monoclinic C6H4Br2O2S [Pc, no. 7], biaxially strained by +2% in the (001) plane by r2SCAN+D3(BJ)-ATM → mean atomic volume 14.1 Å^3/atom
Sr3CdO4 [Pm-3m] by MACE-MPA-0 (machine-learned potential) → incompressibility 90 GPa
Ba4Pd4Li3AuZn4 [R3m] by r2SCAN meta-GGA → density of states within about 0.4 eV of the Fermi energy 0.480 states/eV per atom, Voigt–Reuss–Hill shear modulus 15.58 GPa, polycrystalline Young's modulus (Hill) 41.68 GPa, elastic stiffness constant C11 79.06 GPa, elastic stiffness constant C12 41.71 GPa, elastic stiffness constant C13 23.70 GPa
monoclinic SbAs5S3Se6 [Cm, no. 8], -1.5% strain applied along the [100] axis by r2SCAN+D3(BJ) → orientationally averaged effective hole mass (harmonic average) 0.701 m_e, elastic strain energy 2.589 meV/atom, σ_uniaxial (tensile > 0) -1.202 GPa
trigonal ordered WVS0.5Se3.5 [P3m1, no. 156] by SOGGA (remark: doubtful: it includes the strain energy of another functional's geometry) → formation enthalpy -0.68 eV per atom
monoclinic CoRu2PdGe4 (cobalt ruthenium palladium germanide) [Pm, no. 6] by PET-OMat-S (machine-learned potential) → mean atomic volume 15.0 Å^3/atom
rhombohedral Cr3Fe3Ge2 (chromium iron germanide) [R32, no. 155] by GGA-PBEsol → formation enthalpy -0.04 eV per atom
cubic RhPtAgAl intermetallic [F-43m, no. 216] by HSE06 hybrid DFT → calculated Eg 0.00 eV
rhombohedral CoNi4 intermetallic [R-3m, no. 166], -1.2% strain applied along the [0001] axis by r2SCAN-L → net magnetic moment μ 0.86 μB per atom
Pt2Fe5Pd [Imm2], on the lattice of Mn2Fe5Pd by GGA-PBEsol (remark: doubtful) → net magnetic moment μ 0.61 μB per atom
tetragonal Pd12AuPb3 intermetallic [P4/mmm, no. 123] by r2SCAN meta-GGA → power reflection coefficient at 589 nm 63.89 %, index of refraction at 589 nm 3.043, extinction coefficient k at 589 nm 4.167, extinction coefficient k at 193 nm 1.673
trigonal silicon carbide (SiC) [P3m1, no. 156] by HSE06 hybrid DFT → mean atomic volume 10.3 Å^3/atom [expt.: SiC (R3m): volume = 10.33 Å³/atom (diffraction)]